SrMg₂Se₄(010) surface in Immm / r²SCAN+rVV10 / ionization potential (IP) 5.01 eV
PtSeO₅ in P3 / r²SCAN+rVV10 (remark: the magnetic order is undecided) / magnetic moment per atom 0.05 μB per atom
LaCo₉Si₄ in I4/mcm / r²SCAN / volume 12.4 Å^3/atom
Ga₅C in P6̄m2 / r²SCAN / magnetic moment per atom 0.00 μB per atom
Nb₆Co₉Sb₈ in F4̄3m / r²SCAN / volume 17.9 Å^3/atom
Zr₂Co₂NiCuIn₂ in P4̄m2, double counting: fixed, bands: r2scan, kelvin: 600 / r²SCAN+DMFT at 600 K with a fixed double counting, paramagnetic / E_g (DMFT, paramagnetic) 0.0 eV
Y2VMnC3 in C2/m, (101) surface / r²SCAN / work function φ 3.11 eV
Cs₂SbCl₆(110) surface in I4₁/amd / r²SCAN / surface formation energy 0.12 J/m2
AgCuAl2S4 in Pc, (010) surface / r²SCAN / surface formation energy 0.59 J/m2
Mn₂TiSn in Fm3̄m / r²SCAN / bulk modulus B 92 GPa
BeNiHfS₄ in Pnma / r²SCAN+rVV10 / E_form -1.18 eV atom⁻¹
Mn₂Au₃Si in P2₁/m / r²SCAN / density ρ 11.71 g/cm³ / signed distance to the hull of all other phases (positive above) 51 meV atom⁻¹ / cohesive energy (E_coh) 3.80 eV atom⁻¹ / electronic DOS g(E_F) 0.29 per eV per atom
ScAs₃S₆ in P1 / r²SCAN+rVV10 / density ρ 3.10 g/cm³ / signed distance to the hull of all other phases (positive above) 51 meV atom⁻¹ / cohesive energy (E_coh) 3.82 eV atom⁻¹ / electronic DOS g(E_F) 0.04 per eV per atom
BaAgP in P6̄m2 / HSEsol / calculated smallest direct band-gap energy E_g,dir 1.44 eV / calculated E_g^SOC 0.57 eV / density ρ 6.05 g/cm³ / signed distance to the hull of all other phases (positive above) 20 meV atom⁻¹
LiMgH3 in Pmma / r²SCAN / calculated energy gap 2.40 eV
rocksalt lithium chloride in Fm3̄m / HSE / calculated energy gap 7.90 eV [experiment: band gap = 9.4 eV]
K₂CuMn₂(SH)S₃ in Cm / HSE / calculated energy gap 3.02 eV
Sc2Te2S in Pbcn / r²SCAN+rVV10 / calculated smallest direct band-gap energy E_g,dir 0.87 eV
Cs5Li3Al6TiF30 in Cm / HSE / calculated smallest direct band-gap energy E_g,dir 6.62 eV
Ca2Fe3O7 in P21 / r²SCAN / net magnetisation per magnetic atom with non-collinear spins allowed 0.00 μB
GaSb₃O₆ in P1̄ / r²SCAN+rVV10 / E_form -1.61 eV atom⁻¹
YbPaO₃ in Pnma / r²SCAN / E_form -3.48 eV atom⁻¹
Mg₃IrO₅ in C2/m / r²SCAN / calculated smallest direct band-gap energy E_g,dir 0.17 eV
Be₂(BO₃)(NO₃) in C2 / r²SCAN+rVV10 / magnetic moment per atom 0.00 μB per atom
Al₃O₄(OH) in Cc / r²SCAN / E_form -2.91 eV atom⁻¹
MnPdGa in P6₃/mmc / r²SCAN / density ρ 8.57 g/cm³ / signed distance to the hull of all other phases (positive above) -31 meV atom⁻¹ / cohesive energy (E_coh) 3.90 eV atom⁻¹ / electronic DOS g(E_F) 0.32 per eV per atom
Cr₃PoTe₃ in Cm / r²SCAN / largest local moment 3.60 μB / saturation magnetisation μ_0M_s 0.65 T / spin polarization ratio at the Fermi energy (absolute value) 97 % / energy change from FM to the most stable non-FM ordering 27 meV per magnetic atom
YWN₃ in Cmme / HSE / calculated smallest direct band-gap energy E_g,dir 2.75 eV
Ti₆Fe₄GeC₆As in Pmm2 / r²SCAN / largest local moment 2.17 μB / saturation magnetisation μ_0M_s 0.00 T / spin polarization ratio at the Fermi energy (absolute value) 0.00 % / energy change from FM to the most stable non-FM ordering -61 meV per magnetic atom
CoAlO₃ in R3̄ / r²SCAN+U / modulus of elasticity in shear 161 GPa / elastic modulus (E) 401 GPa
ScSiTe₃ in R3̄ / HSE / calculated energy gap 1.39 eV
monoclinic WO2 in P21/c, no spin / r²SCAN / volume 11.1 Å^3/atom [experiment: WO2 (P21/c): volume = 11.09 Å³/atom (diffraction)]